Calculated properties

CaZrV2O8 (space group I-4m2) by r2SCAN meta-GGA => average volume per atom 13 Å³/atom
HfTiSb (space group Pnma) by r2SCAN meta-GGA => average volume per atom 20 Å³/atom
Na5Cu3HAs4O16 (space group P-1) by r2SCAN+U => average volume per atom 12 Å³/atom
Fe6RhSi (space group P4/mmm), (210) slab by r2SCAN meta-GGA => γ_surf 2.4 J/m2
La6Ir3Sn (space group I4/mcm) by r2SCAN meta-GGA => ρ 9.02 g/cc, decomposition energy (negative if stable) 39 meV/atom, crystal binding energy relative to isolated atoms 5.58 eV per atom, DOS(E_F) 0.90 per eV per atom
In2O7V2 (space group Fd-3m) by r2SCAN+U+rVV10 => rigidity modulus 70 GPa, Young's modulus of elasticity 190 GPa
Pt3Si2 (space group I4/mmm) by r2SCAN meta-GGA => spin polarization of the current (negative for minority spin) 0.00 %, lowest Drude plasma frequency in any crystal direction 4.00 eV, intraband plasma frequency maximised over crystal directions 7.30 eV, electron mean free path–resistivity product λρ_0 11.0 10⁻¹⁶ Ω m², minimum ρλ over the transport axes 8.5 10⁻¹⁶ Ω m², resistivity × electron MFP, worst axis 26.2 10⁻¹⁶ Ω m²
Co2MgMn2O8 (space group Imm2) by r2SCAN meta-GGA => ρ 4.80 g/cc, decomposition energy (negative if stable) 23 meV/atom, crystal binding energy relative to isolated atoms 4.98 eV per atom
HfCu4Ag (space group F-43m) by r2SCAN meta-GGA => clean-limit coherence length (r2SCAN) 1137 nm, London magnetic penetration depth of the defect-free crystal from r2SCAN 52 nm, r2SCAN product λ⟨ω²⟩ of EPC constant and mean square phonon frequency 113 meV², logarithmic moment ω_log of the Eliashberg spectral function at the r2SCAN level 14.3 meV
Tl6IO12 (space group R-3) by phonons alone in r2SCAN, at 300 K => mean free path of conduction electrons at room temperature with the r2SCAN meta-GGA 27.0 nm
Cr2Si2Th (space group I4/mmm) by Meep, on r2SCAN => WGP extinction ratio at 248 nm 30.2 dB, pass-axis transmittance of the wire grid at 248 nm 46 %
LiPrAs (space group P4/nmm) by Meep, on r2SCAN => WGP extinction ratio at 365 nm 32.8 dB, pass-axis transmittance of the wire grid at 365 nm 64 %
KRuF6 (space group R-3m), (01-12) surface by r2SCAN meta-GGA => γ_surf 0.2 J/m2
Y3Mg2Os (space group P4/mmm), spin-orbit: if heavy by the Boltzmann equation for a metal (on r2SCAN's electron-phonon coupling, with PBEsol's spin-orbit correction) => resistivity due to electron-phonon scattering at room temperature 30.28 micro-ohm cm, minimum over directions of the phonon-limited resistivity ρ at room temperature (r2SCAN, with SOC correction if any) 27.96 micro-ohm cm, maximum-to-minimum directional resistivity ratio from r2SCAN with any spin-orbit coupling correction 1.30, r2SCAN electron mean free path at room temperature, including any spin-orbit correction 9.1 nm, Drude relaxation time at room temperature (r2SCAN, with any spin-orbit correction) 17.4 fs, electrical resistivity of a square nanowire 8 nm wide at room temperature (r2SCAN, with any SOC correction) 44.9 micro-ohm cm
strontium zincate (space group Pnma) by r2SCAN meta-GGA => average volume per atom 14 Å³/atom; vs experimental value: volume 13.90 Å³/atom (diffraction)
Mn3O32P8Zn9 (space group P-1) by r2SCAN+U => average volume per atom 13 Å³/atom
Ruddlesden–Popper O7Sn2Sr3 (space group Cmc21) by r2SCANh (remark: without LO-TO splitting) => highest optical phonon frequency at Γ 777 cm⁻¹
Al12CdO19 (space group P63/mmc) by DD-r2SCANH with spin-orbit coupling => calculated band-gap energy 5.5 eV
BrCdS2Sb (space group C2/m) by perturbation theory (r2SCAN) => electronic relative permittivity ε_el provided to AMSET 7.6
Co8Pt3 (space group C2/m) by r2SCAN+rVV10 => ρ 13.21 g/cc, decomposition energy (negative if stable) 55 meV/atom, crystal binding energy relative to isolated atoms 5.36 eV per atom, DOS(E_F) 0.80 per eV per atom
Be2MgTe3 (space group Cc), temperature: 300, mass of: Mg, mass: 112.4 by Boltzmann equation in r2SCAN, with Mg's mass set to 112.4 => r2SCAN Boltzmann-transport lattice thermal conductivity κ_lat at room temperature, averaged over x, y and z, with the mass of one element artificially changed 8.20 W/m·K, phonon thermal conductivity κ_ph in the highest-κ direction at room temperature, from the Boltzmann equation with r2SCAN and a modified mass for one element 8.51 W/m·K, r2SCAN BTE phonon thermal conductivity κ_ph in the direction of poorest heat conduction at room temperature, with one element assigned a different mass 7.83 W/m·K, r2SCAN-BTE phonon thermal conductivity anisotropy factor (highest/lowest direction) at room temperature after changing the atomic mass of one element 1.09, mean phonon thermal conductivity of the isotopically pure crystal at room temperature from the Boltzmann transport equation in r2SCAN, with the mass of one element altered 8.62 W/m·K, average phonon linewidth-to-frequency ratio at room temperature from the r2SCAN Boltzmann transport equation with the mass of one element modified 0.72 %
matlockite-type barium bromide fluoride (space group P4/nmm) by Boltzmann equation in r2SCAN => κ_L,max/κ_L,min at room temperature (r2SCAN, BTE) 1.53, worst-direction phonon thermal conductivity k_ph at room temperature (Boltzmann transport, r2SCAN) 1.73 W/m·K, mean fractional phonon linewidth ⟨Γ/ω⟩ at room temperature from r²SCAN 2.5 %, average κ_L at room temperature (BTE, r2SCAN) 2.35 W/m·K
Hf3O12Ra4Ti (space group P4/mmm), carriers: holes by HSE06 hybrid DFT => non-SOC HSE06 hole mass m_h along the lowest-mass direction 2.65 m_e, non-SOC HSE06 hole mass in the direction of largest mass 11.4 m_e, assured hole density-of-states effective mass (HSE06, without SOC) 2.23 m_e, N_v*K* for holes (HSE06 without SOC) 3.7, assured N_v*K* for holes (HSE06, no SOC) 1.9, smallest direct gap between the top valence band and the next lower band near the valence band maximum (HSE06, no spin-orbit coupling) 0.00 eV
O4SrTb2 (space group Pnma) by r2SCAN meta-GGA => rigidity modulus 66 GPa, Young's modulus of elasticity 168 GPa